B33 ZrNi | r2SCAN+D4 | formation energy from the elements -0.44 eV per atom; vs measured: formation enthalpy -97.1 kJ/mol, or -0.503 eV/atom (powder, calorimetry)
forsterite (Mg2SiO4) (Pnma, no. 62), at the r2SCAN geometry | LC-ωPBE | theoretical band gap 12.38 eV; vs measured: band gap 8.4 eV (forsterite, single crystal)
orthorhombic Sb2Se3 (Pnma, no. 62), geometry optimized at the r²SCAN+rVV10 level | CAM-B3LYP | theoretical band gap 3.62 eV; vs measured: band gap 1.15 eV
L21 Co2MnSi | LAK | a-axis lattice constant 5.658 angstrom; vs measured: a = 5.654 Å
chalcopyrite CdSnAs2 (I-42d, no. 122) | DFT (PBE) | G (polycrystalline average) 22.9 GPa | effective isotropic Young modulus Y 59.1 GPa | polycrystalline Poisson's ratio ν 0.291 | C11 67.3 GPa | C12 37.2 GPa | C13 37.5 GPa; vs measured: Young's modulus 75 GPa
B6 Eu1 (Pm-3m, no. 221) | rVV10 | compression modulus 157 GPa; vs measured: bulk modulus 167 GPa (single crystal, 200 K, ultrasonic)
Cs2In2(Te4O10)(TeO3)2 (P-1) | HSE06+D3 | formation energy from the elements -1.31 eV per atom
Ni2 Sn1 Ti1 (Fm-3m, no. 225) | DFT (PBEsol) | magnetization M 0.00 μB/atom
antifluorite Mg2Si | OFR2 | compression modulus 59 GPa; vs measured: bulk modulus 55 GPa (Voigt average from measured stiffnesses)
Ga4 S7 Sn1 (Pc, no. 7) | DFT-LDA | formation energy from the elements -0.67 eV per atom
Br3 Cs1 Mn1 (P63/mmc, no. 194) | optB86b-vdW | volume 31.4 A^3/atom; vs measured: volume 32.76 Å³/atom (diffraction)
cubic spinel CdCr2O4 | HSE06+D3 (remark: the highest polar mode's) | transverse optical phonon frequency at the Γ point 621 cm⁻¹